DFT results

1. AgGaSnS<sub>4</sub> in I-4: r2SCAN aa component of the lattice thermal conductivity tensor at room temperature (BTE with r2SCAN force constants) 2.49 W m-1 K-1, κ<sub>lat</sub>,b (300 K, BTE, r2SCAN) 2.49 W m-1 K-1, lattice thermal conductivity κ<sub>L</sub> in the c direction at room temperature from the phonon BTE with the r2SCAN functional 2.62 W m-1 K-1, κ-weighted median phonon MFP (r2SCAN, BTE, 300 K) 56.0 nm, isotropic average of the lattice thermal conductivity tensor at room temperature without isotopic disorder (phonon Boltzmann equation, r2SCAN meta-GGA) 2.55 W m-1 K-1, four-phonon scattering rate of heat-carrying phonons normalized to their total rate at room temperature (Boltzmann equation, r2SCAN functional) 22.9 %
2. ThFe<sub>4</sub>Al<sub>8</sub>(1 0 1) surface in I4/mmm: r2SCAN specific surface energy 1.77 J/m2
3. Y<sub>2</sub>GeS in I4<sub>1</sub>/amd: r²SCAN, Reuss's bound at 300 K r2SCAN Reuss-averaged bulk modulus at room temperature 75.5 GPa
4. Ag<sub>5</sub>Ga in C2/m: OFR2 crystal density 10.13 g/cm³, density of states at the Fermi level 0.30 per eV per atom
5. Ta5Ga2As in I4/mcm: r²SCAN+rVV10 net magnetic moment μ 0.00 Bohr magnetons per atom
6. YMn₆Sn₄Ge₂ in P6/mmm: r2SCAN shear modulus G 56 GPa, Young's modulus 131 GPa
7. Bi<sub>2</sub>SeS<sub>2</sub> in R-3m: AMSET without the carriers' screening of phonons (r²SCAN's bands fitted to HSE06's, with spin-orbit coupling) AMSET electron drift mobility at T = 600 K 53 cm²/Vs, n-type PF_max at 600 K calculated with AMSET 4.5 μW/(cm K²), thermoelectric power from AMSET for 10¹⁹ electrons/cm³ at 600 K -225 μV/K, maximum figure of merit zT under electron doping at 600 K using an assumed lattice thermal conductivity 0.23, AMSET-calculated n-type mobility at 600 K along the axis with the second-highest mobility 76 cm²/Vs, intrinsic electron–polar-phonon scattering rate at 600 K 131.4 per ps
8. NaScGe2O6 in C2/c: r2SCAN atomic volume 12.4 Å3/atom; vs measured: volume = 12.38 Å³/atom (293 K, diffraction)
9. MnCr(PO<sub>4</sub>)<sub>2</sub> in P2<sub>1</sub>/m, element: P, hole: whole: HSE06, with a whole hole position of the first maximum in the first derivative of the HSE06 P K-edge XAS spectrum 2150.2 eV, energy of the first absorption maximum at the phosphorus K edge calculated with HSE06 2151.1 eV, P 1s photoabsorption cross section at the lowest-energy peak (HSE06) 0.71 Mb, HSE06 P K-edge XANES main peak position 2151.1 eV
10. Ti<sub>5</sub>C<sub>4</sub>N in R-3m: r2SCAN computed band-gap energy 0.00 eV
11. Ca<sub>2</sub>CdSb<sub>2</sub>(1 0 1) surface in Pnma: r²SCAN+rVV10 specific surface energy 0.63 J/m2
12. Mo<sub>2</sub>SeS<sub>3</sub> in P2<sub>1</sub>/m, temperature: 300: r²SCAN+rVV10 lattice thermal conductivity κ<sub>L</sub> in the c direction at room temperature from the phonon BTE with the r2SCAN functional 2.62 W m-1 K-1